Calculated properties

## Na2MoF6 (space group P-31m)
r2SCAN+U results
formation energy: -2.9 eV/atom

## orthorhombic AuBr3F2Pb2 (space group Cmcm)
HSE06 results
theoretical least direct gap: 2.91 eV

## cubic Ba2MnO6Tc (space group Fm-3m)
r2SCAN+U results
volume: 14 Å³/atom

## hexagonal NaSe2Ta (space group P6_3/mmc)
r2SCAN+rVV10 results
remark: the crystal is unstable
energy to give off solid Se: 1.66 eV per atom

## rhombohedral AgScSe2 (space group R3m)
r2SCAN+rVV10 results
formation energy: -1.3 eV/atom

## PrPtIn (space group Pnma)
PBE results
density: 10.47 g/cm³
energy above competing phases: 20 meV/atom
states at Fermi level: 0.53 per eV per atom

## tetragonal AgOPTh (space group P4/nmm)
r2SCAN results
net magnetic moment: 0.0 μB/atom

## CrReO4 (space group C2/m)
r2SCAN+U results
largest atomic moment: 2.34 μB
magnetisation: 0.00 T
size of the spin polarisation at Fermi level: 0.0 %
lead of parallel spins over the best other order: -31 meV per magnetic atom
experiment: ordered moment 1.91 μB (for Cr, 2 K, neutron powder diffraction)

## orthorhombic BaLa2O4 (space group Pnma)
HSE06 results
theoretical least direct gap: 4.59 eV

## tetragonal BiCaNi (space group P4/nmm)
the learned potential PET-OMATPES, at its own relaxed structure and not DFT's results
volume, as a learned potential alone relaxes it: 23.54 Å³ per atom
formation energy, as a learned potential alone relaxes it: -0.463 eV per atom
energy above rivals, as a learned potential alone relaxes it: 139 meV per atom

## monoclinic Cu2In2S6Si (space group Cc)
HSE06 results
theoretical least direct gap: 1.80 eV
density: 4.11 g/cm³
experiment: Cu2In2S6Si (monoclinic): density 4.2342 g/cm³ (X-ray density)

## cubic MoPt3 (space group Pm-3m)
PBE results
net magnetic moment: 0.5 μB/atom

## tetragonal AgC2Rb (space group P4_2/mmc)
r2SCAN results
volume: 27 Å³/atom

## tetragonal Ag2BaSe4Si (space group I-42m)
r2SCAN results
density: 5.50 g/cm³
energy above competing phases: -29 meV/atom
cohesive energy: 3.75 eV/atom
experiment: density 5.631 g/cm³ (tetragonal, calculated from X-ray cell)

## monoclinic Li4Mn2P3 (space group C2)
r2SCAN results
volume: 16 Å³/atom

## orthorhombic LaMnNi4 (space group Cccm)
r2SCAN results
volume: 15 Å³/atom

## trigonal AgAlP2Se6 (space group P-31c)
r2SCAN+rVV10 results
density: 4.74 g/cm³
energy above competing phases: -42 meV/atom
cohesive energy: 3.40 eV/atom

## ThTi2N4 (space group Pbcm)
r2SCAN results
net magnetic moment: 0.0 μB/atom

## cubic Mg2NaPt (space group Fm-3m)
r2SCAN results
formation energy: -0.4 eV/atom

## tetragonal AgSiTi2 (space group P4/mmm)
r2SCAN results
net magnetic moment: 0.0 μB/atom

## tetragonal FePTa4 (space group P4/mcc), spin polarisation off
r2SCAN results
bulk modulus: 231 GPa

## Zr2(CN2)N2 (space group P-3m1)
r2SCAN+rVV10 results
formation energy: -1.3 eV/atom

## Cs2PbMgF6 (space group Fm-3m)
PBE results
formation energy: -2.9 eV/atom

## monoclinic BrCl (space group C2/m)
r2SCAN+rVV10 results
density: 2.89 g/cm³
energy above competing phases: 112 meV/atom
cohesive energy: 1.42 eV/atom

## monoclinic GeKSe4Sm (space group P2_1)
r2SCAN results
formation energy: -1.3 eV/atom

## ScTiZn2 (space group Fm-3m)
PBE results
largest atomic moment: 0.78 μB
magnetisation: 0.00 T
size of the spin polarisation at Fermi level: 0.0 %
lead of parallel spins over the best other order: -10 meV per magnetic atom

## Mn7O12 (space group P-1)
r2SCAN+U results
theoretical least direct gap: 1.48 eV

## cubic Ac2CoO6Sc (space group Fm-3m)
r2SCAN+U results
bulk modulus: 190 GPa

## tetragonal Al2CuN4P (space group I-42m)
AFQMC on cohesion (against r2SCAN) results
correction by AFQMC to the cohesive energy: 0.01 eV per atom

## monoclinic I6Nb2Se (space group C2/c)
r2SCAN+rVV10 results
density: 5.19 g/cm³
energy above competing phases: 8 meV/atom
cohesive energy: 3.42 eV/atom

## orthorhombic AlO4Ru (space group Pnc2)
r2SCAN results
theoretical band gap: 0.4 eV

## tetragonal In2MnP4Sn (space group I-4)
HSE06 results
theoretical band gap: 1.4 eV